{"compound": "AgNiCaSi2", "space_group": "I-4m2, tetragonal", "system": "in the unit cell of CaNiCuSi2", "method": "HSE", "lowest Γ-point phonon frequency excluding acoustic modes (imaginary reported as negative) [cm^-1]": 125.8}
{"compound": "NbWS2Te2", "space_group": "P3m1", "method": "r2SCAN+rVV10", "near-Fermi-level density of states (DOS, window half-width ≈ 0.2 eV) [states/eV per atom]": 0.601}
{"compound": "Pb2SSe", "space_group": "I41/amd", "method": "optB88-vdW", "volume [A^3/atom]": 29.6}
{"compound": "Nb2CSi", "space_group": "Imm2, orthorhombic", "system": "in the unit cell of W2CSi", "method": "HSE03", "remark": "doubtful: the cells may differ in a second way, such as a distortion that only some of them made, so their differences needn't come from the stated change", "near-Fermi-level density of states (DOS, window half-width ≈ 0.2 eV) [states/eV per atom]": 0.328, "average electron speed at the Fermi level [10⁵ m/s]": 3.932}
{"compound": "Sr2RuAgN", "space_group": "P4/mmm", "method": "HSE", "remark": "without LO-TO splitting", "highest phonon wavenumber at q = 0 (without LO–TO splitting) [cm^-1]": 702}
{"compound": "Au3CuAg4P4", "space_group": "I-42m, tetragonal", "method": "r²SCAN", "near-Fermi-level density of states (DOS, window half-width ≈ 0.4 eV) [states/eV per atom]": 0.364}
{"compound": "PdCuSr2Cl8", "space_group": "Fmmm, orthorhombic", "method": "TM", "remark": "not the ground state", "magnetic moment [Bohr magnetons per atom]": 0.08}
{"compound": "Ga2NaLiS4", "space_group": "I-4, tetragonal", "method": "r²SCAN", "remark": "doubtful: two programs disagree under PBEsol", "volume [A^3/atom]": 21.6}
{"compound": "BaSrCd2F8", "space_group": "Cm", "method": "DD-r2SCANH", "theoretical VBM–CBM gap [eV]": 8.84}
{"compound": "cubic GaN", "system": "-3% equibiaxial strain in (110)", "experiment": "unstrained GaN (P63mc): volume = 11.52 Å³/atom (diffraction)", "method": "r²SCAN", "volume [A^3/atom]": 11.0}
{"compound": "CoO", "space_group": "R3m, rhombohedral", "experiment": "CoO (rock salt, Fm-3m): ordered moment = 3.8 μB (for Co)", "method": "GGA-PBEsol", "near-Fermi-level density of states (DOS, window half-width ≈ 0.4 eV) [states/eV per atom]": 0.845, "maximum site-projected spin moment [Bohr magnetons]": 1.924}
{"compound": "TeSeO4", "space_group": "Ima2, orthorhombic", "experiment": "TeSeO4 (P1): volume = 15.14 Å³/atom (diffraction)", "method": "r²SCAN", "volume [A^3/atom]": 15.7}
{"compound": "Mo2TaSiC4", "space_group": "P3m1, trigonal", "method": "GGA-PBEsol", "volume [A^3/atom]": 12.1}
{"compound": "Zn3LiPd2Y6", "space_group": "I4mm, tetragonal", "system": "in the unit cell of Y6Pd2LiAg3", "method": "MACE-MPA-0 (machine-learned potential)", "remark": "without LO-TO splitting", "highest phonon wavenumber at q = 0 (without LO–TO splitting) [cm^-1]": 274}
{"compound": "Ni3AgCu2O6", "space_group": "C2/m, monoclinic", "method": "r²SCAN", "remark": "doubtful", "volume [A^3/atom]": 9.9}
{"compound": "V2NP", "space_group": "P63/mmc, hexagonal", "method": "HSE", "elastic tensor component C33 [GPa]": 391.0, "elastic tensor component C44 [GPa]": 181.7, "Hill-averaged Poisson ratio": 0.313, "aggregate compressional wave velocity VP [km/s]": 8.127, "vt (polycrystal) [km/s]": 4.237, "Debye temperature from elastic constants [K]": 640.9}